Computed values

crystal  space group  case  theory  remark  result  measured
Al7P2N3Sb2  Cm, No. 8  -  PET-MAD-S 1.6 (machine-learned potential)  -  volume 16.9 Å³ per atom  -
Mn2RuGa3  P4/mmm, No. 123  -  PET-OMat-S (machine-learned potential)  doubtful: it relaxed to a cell whose proportions differ from the given one's by over 8%  volume 13.8 Å³ per atom  -
Bi2S3  P31c, No. 159  -0.8% biaxial strain in the (0001) plane  HSE06  -  lattice constant a 9.236 Å; lattice constant c 7.139 Å; density 6.475 g/cm³; mean distance to the nearest neighbour 2.551 Å; shortest distance from S to its first shell of neighbours 2.524 Å; longest distance from S to its first shell of neighbours 2.898 Å  unstrained Bi2S3 (bismuthinite, Pnma): density = 6.5 g/cm³ (natural mineral)
Rh3Ru5  P2/m, No. 10  at 6 GPa  r²SCAN  -  lattice constant a 4.627 Å; lattice constant b 2.660 Å; lattice constant c 8.843 Å; density 12.61 g/cm³; mean distance to the nearest neighbour 2.655 Å; shortest distance from Ru to its first shell of neighbours 2.647 Å  -
Pd6NiAu  P4/mmm  spins alternating (100) planes  PBEsol  -  density of states within about 0.4 eV of the Fermi level 1.586 states/eV per atom; largest spin moment on one atom 0.763 μB; energy relative to the ferromagnetic start 66.29 meV per Ni atom  -
BN  P-6m2, No. 187  +3% uniaxial strain along [1-100], other dimensions held  r²SCAN+rVV10  doubtful  hole mass (harmonic mean over directions) 1.303 m_e  -
YNi4SnAl2  R-3m, No. 166  -  HSE06  -  density of states within about 0.2 eV of the Fermi level 0.471 states/eV per atom  -
Hf6Zn4CdSi  Cmmm, No. 65  -  PBEsol  -  bulk modulus 120 GPa  -
L12 Mn3Ge  -  +1.6% biaxial strain in the (111) plane, other dimensions held  WC  -  net magnetic moment 1.80 μB per atom  unstrained Mn3Ge (D0_22, I4/mmm): saturation moment per atom = 0.23 μB (298 K, composition Mn3.4Ge)
MgHf4N5  I4/m, No. 87  +1.5% uniaxial strain along [001], other dimensions held  MACE-MPA-0 (machine-learned potential)  -  energy relative to the unstrained cell 3.308 meV/atom; uniaxial stress, positive in tension 6.056 GPa  -
KCN  R3m, No. 160  -  LDA  -  mean electron effective mass 0.83 electron masses  -
Ni2CuAl4  R3m, No. 160  -  BEEF-vdW  -  volume 13.7 Å³ per atom  -
Ba2MgAgAl4  C2/m  +1.6% uniaxial strain along [010], other dimensions held  PET-OMat-S (machine-learned potential)  -  energy relative to the unstrained cell 1.664 meV/atom; uniaxial stress, positive in tension 1.141 GPa  -
inverse Heusler Fe2CoSi  -  +3% biaxial strain in the (001) plane  GAM  -  volume 11.2 Å³ per atom  -
UO2Br  Cmcm  -  vdW-DF2  -  volume 22.5 Å³ per atom  volume = 20.63 Å³/atom (diffraction)
Zr3NbAl2C2  P3m1  +2% biaxial strain in the (0001) plane  r²SCAN  -  density of states within about 0.2 eV of the Fermi level 0.356 states/eV per atom; energy relative to the unstrained cell 10.96 meV/atom; mean in-plane stress, positive in tension 5.280 GPa  -